First-principles data

Calculations on A15 V3Pd (Pm-3n) (+0.5% uniaxial strain along [111]) with hybrid DFT (HSE06) yield a cell volume per atom of 13 A^3/atom. Experimentally, unstrained V3Pd (Pm-3n) has a volume of 13.96 Å³/atom (diffraction).
Calculations on SrPt2GaAl (I-4m2) with DFT (PBEsol) yield a bulk modulus of 103 GPa.
Calculations on MnIn₂S₂Se₂ (C2, monoclinic) (spins parallel) with DFT (PBEsol) yield a cell volume per atom of 25 A^3/atom.
Calculations on Mo₄NiGaS₈ (F4̄3m, cubic) (on the lattice of Cr4NiGaS8) with MACE-MPA-0 (machine-learned potential) yield a bulk modulus of 121 GPa.
Calculations on SrAg₂SnS₃Se (P1, triclinic) with DFT (PBEsol) yield a formation energy of -0.7 eV atom⁻¹.
With MVS, we obtain for Mn3Ga (Pm-3m) a magnetization M of 2.6 μB per atom. Experimentally, Mn3Ga (D022, I4/mmm) has a saturation moment per atom of 0.26 μB.
Calculations on SnZn3 (Pm-3m) with SevenNet-0 (machine-learned potential) yield a cell volume per atom of 19 A^3/atom.
Calculations on MgCdCl₂ (C2/m, monoclinic) with r2SCAN+rVV10 yield a formation energy of -1.5 eV atom⁻¹.
With HSE06+D3(BJ), we obtain for WMo₃S₂Se₆ (P3m1, trigonal) a lowest photon energy hν with α ≥ 10 μm⁻¹ of 2.124 eV, a spectral reflectance at 589 nm of 39.88 %, a 589 nm refractive index of 4.380, an optical constant k at λ = 589 nm of 0.445, a 193 nm refractive index of 1.843 and an optical constant k at λ = 193 nm of 2.608.
With PET-OMat-S (machine-learned potential), we obtain for YPd₄Cu₂Si (R3̄m, rhombohedral) (-0.75% biaxial strain in the (0001) plane) a cell volume per atom of 15 A^3/atom.
With PET-OMat-S (machine-learned potential), we obtain for AgAu₂Fe₄ (Cmmm, orthorhombic) (remark: without LO-TO splitting) a top zone-centre optical mode of 233 cm-1.
Calculations on Ca₂Ag₂PbSn₃ (Cm, monoclinic) (at 0.5 GPa) with AM05 yield an electronic density of states near the Fermi level (within about 0.2 eV) of 0.347 states/eV per atom.